DFT results

[DFT (PBEsol)] Ti2VC3 (P63/mmc): shear modulus of elasticity = 160 GPa, Young's modulus = 404 GPa
[HSE06 hybrid DFT] manganese selenide (P63/mmc, hexagonal): computed minimum direct energy gap = 2.90 eV, computed band gap with SOC = 2.07 eV; vs experiment: MnSe (F-43m): band gap 3.4 eV (film); MnSe (NaCl type, Fm-3m): band gap 2.5 eV
[r2SCAN+rVV10] TiReO4 (P2/c): enthalpy of formation = -2.44 eV atom⁻¹
[r2SCAN+rVV10] C5H8ON2F4 (C2/c), (22-1) surface: surface formation energy = 0.17 J/m^2
[HSE06 hybrid DFT] andalusite (Al2SiO5): computed minimum direct energy gap = 6.83 eV; vs experiment: band gap 9.2 eV (andalusite, 300 K, normal-incidence specular reflectance)
[an optimally tuned hybrid (PBE-based)] CuAu-ordered InGaP2 (P-4m2): tuned short-range Fock exchange fraction α = 21.9 %, WF spread Ω for the orbital used to tune the hybrid = 3.51 Å²
[HSE06 hybrid DFT] ordered Hg0.25Zn0.75Sb2 (P21, monoclinic): computed minimum direct energy gap = 0.99 eV
[r2SCAN meta-GGA] Sr3Ta2Si2N8 (Pca21, orthorhombic): K0 = 93 GPa
[r2SCAN meta-GGA] SrNiH3 (Pm-3m, cubic): root-mean-square band velocity at EF = 7.04 10⁵ m/s, intraband plasma frequency for a-axis polarisation = 4.92 eV, plasma frequency along the b axis = 4.92 eV, plasma frequency for light polarized along c = 4.92 eV
[r2SCAN meta-GGA] Rh3Bi2 (0001) surface (R-3m, rhombohedral): surface formation energy = 0.77 J/m^2
[r2SCAN meta-GGA] D022 titanium trialuminide (I4/mmm, tetragonal): hyperbolic bandwidth = 0.00 eV, chroma C* = 6, CIE L* = 79, redness (a*) = -5, b* value = 2, minimum ħω_p over polarizations = 4.14 eV
[r2SCAN+rVV10] Sr2HfSe4 (Pbam, orthorhombic): K0 = 51 GPa
[HSE06 hybrid DFT] Al2GeSiTe2 (R3m, rhombohedral): electron complexity factor (HSE06) = 4.8, HSE06 electron effective mass along the lightest direction = 0.54 m0, HSE06 electron effective mass along the heaviest direction = 0.69 m0, smallest HSE06 direct gap between the first and second conduction bands near the band edge = 0.23 eV, assured electron complexity factor (HSE06) = 4.8, assured electron density-of-states effective mass (HSE06) = 1.65 m0
[r2SCAN meta-GGA] Ga3SiAs3 (R3), (01-12) surface: surface formation energy = 0.86 J/m^2
[r2SCAN meta-GGA] Sr2Sc2Ta3Fe2Co2Sb5S2 (I-4m2, tetragonal): volumetric mass density = 7.67 g/cc, cohesive energy of the solid = 4.96 eV atom⁻¹, density of states at the Fermi energy = 0.074 per eV per atom
[Boltzmann equation in the hybrid HSE06] yttrium nitride (P63/mmc, hexagonal), temperature: 300: HSE06 lattice thermal conductivity κ_lat at room temperature, averaged over x, y and z = 45.7 W/mK, HSE06 Boltzmann-transport lattice thermal conductivity κl along the poorest-conducting direction at room temperature = 33.81 W/mK, ratio of maximum to minimum directional lattice thermal conductivity at room temperature from the Boltzmann transport equation with HSE06 = 2.05, phonon ⟨Γ/ω⟩ at room temperature (HSE06, BTE) = 1.40 %, coherence fraction κC/κL at room temperature (HSE06, BTE) = 0.25 %
[r2SCAN+U] ZnPt3O7 (Pmn21, orthorhombic): computed band-gap energy = 1.15 eV
[TASK] Li2Zn3GeP4 (I-42m, tetragonal): computed band-gap energy = 1.65 eV
[Boltzmann equation in the hybrid HSE06] RbB2PO6 (Pna21, orthorhombic), temperature: 300: orientationally averaged κph at room temperature from the BTE with HSE06 force constants = 1.51 W/mK, HSE06 Boltzmann-transport lattice thermal conductivity κl along the poorest-conducting direction at room temperature = 0.29 W/mK, ratio of maximum to minimum directional lattice thermal conductivity at room temperature from the Boltzmann transport equation with HSE06 = 10.08, phonon ⟨Γ/ω⟩ at room temperature (HSE06, BTE) = 5.96 %, coherence fraction κC/κL at room temperature (HSE06, BTE) = 23.22 %
[r2SCAN+rVV10] ThHf3Zr4TeS23 (Pm, monoclinic): shear modulus of elasticity = 24 GPa, Young's modulus = 60 GPa
[r2SCAN+rVV10] MgNiO3 (01-12) surface (R-3, rhombohedral), spin-unpolarized: surface formation energy = 1.65 J/m^2
[AMSET (on r2SCAN's bands)] hafnium tungstate (C2/c, monoclinic), wavelength: 193, thickness: 1200, diameter: 40, bias: 3, gap: HSE06, bands: semilocal: photodiode electron mobility μn = 9.7 cm²/(V s), mobility μp of holes in the photodiode material = 1.1 cm²/(V s)
[r2SCAN meta-GGA] BiRh3S6 (P-31c, trigonal): volumetric mass density = 5.59 g/cc, ΔE vs. competing phases = 55 meV per atom, cohesive energy of the solid = 4.15 eV atom⁻¹
[HSE06 hybrid DFT] LaBi2Te4I (P3m1, trigonal): computed band-gap energy = 1.40 eV
[r2SCAN+rVV10] BeHfSe2 (P63mc, hexagonal): volumetric mass density = 7.88 g/cc, ΔE vs. competing phases = 218 meV per atom, cohesive energy of the solid = 4.97 eV atom⁻¹
[Meep, on r2SCAN with the gap of HSE06] Lu5In5Te8Se2 (R3m, rhombohedral): extinction ratio of the wire grid at 365 nm = 50.9 dB, transmittance of the wire-grid polariser at a wavelength of 365 nm = 56 %
[r2SCAN meta-GGA] Cs2TiSnW2O8(AsO4)2 (P1): average volume per atom = 18.6 Å³ per atom
[r2SCAN meta-GGA] Tb4Ti3O12 (P-1, triclinic): volumetric mass density = 7.50 g/cc, ΔE vs. competing phases = 45 meV per atom
[r2SCAN meta-GGA] ZnAlAsSe (P3m1, trigonal): enthalpy of formation = -0.73 eV atom⁻¹
[HSE06+D3] GeAs (P63/mmc): computed band-gap energy = 0.00 eV; vs experiment: GeAs (monoclinic layered, C2/m): band gap 0.8 eV (single crystal, 77 K, scanning tunnelling spectroscopy)
[r2SCAN, with independent particles] Hf3Ge (P42/n, tetragonal), gap: HSE06: layer thickness d (OD = 3, λ = 193 nm) = 51 nm, real part of the film's complex refractive index at 193 nm = 2.12, film extinction coefficient at 193 nm = 2.05
[r2SCAN+rVV10] MoNOF7 (R3m, rhombohedral): net magnetization = 0.00 Bohr magnetons per atom